DFT results

trigonal NbMoN2 (P-3m1, trigonal), -1% uniaxial strain along [0001]; LDA; V/N: 10.0 Å³/atom
trigonal Hf4ZrSe10 (P-3m1, trigonal), +1.2% biaxial strain in the (0001) plane; PBE+D3(BJ); V/N: 24.7 Å³/atom
trigonal SnPb4C3Ge2 (P3m1, trigonal); PBEsol; V/N: 21.9 Å³/atom
monoclinic Ir2GeSi (P2_1, monoclinic), +0.75% biaxial strain in the (001) plane; PBE; V/N: 14.3 Å³/atom
monoclinic TaSbSe5 (Pm, monoclinic), at 1 GPa; PBE+D3(BJ); V/N: 28.5 Å³/atom
hexagonal InGaSe3 (P6_3/mmc, hexagonal); r2SCAN; V/N: 24.9 Å³/atom
orthorhombic barium zirconium selenide (Pnma, orthorhombic); PET-OMAD-S (machine-learned potential); V/N: 26.6 Å³/atom
InGaAl2N4 (P3m1); PBEsol; V/N: 11.9 Å³/atom
trigonal SnSiGe2 (P31m, trigonal), -1.5% biaxial strain in the (0001) plane; GFN1-xTB (tight binding); V/N: 25.1 Å³/atom
rhombohedral VSi4C5 (R3m, rhombohedral); PBE; V/N: 10.7 Å³/atom
orthorhombic Si4C (Imma, orthorhombic); GFN1-xTB (tight binding); V/N: 17.6 Å³/atom
anatase hafnium dioxide; MACE-MPA-0 (machine-learned potential); V/N: 14.2 Å³/atom [expt.: HfO2 (P21/c): volume 11.53 Å³/atom (diffraction)]
trigonal Cd2SeTe (P3m1, trigonal); bond-order (force field); V/N: 30.7 Å³/atom
rhombohedral TiZr2Al (R-3m, rhombohedral); EAM (force field); V/N: 20.5 Å³/atom
tetragonal Sr2TiSnO6 (I4/m, tetragonal), +1.6% uniaxial strain along [001]; rigid-ion Morse (force field); V/N: 12.8 Å³/atom
tetragonal BiFeO2S (P4mm, tetragonal); PET-OMat-S (machine-learned potential); V/N: 16.9 Å³/atom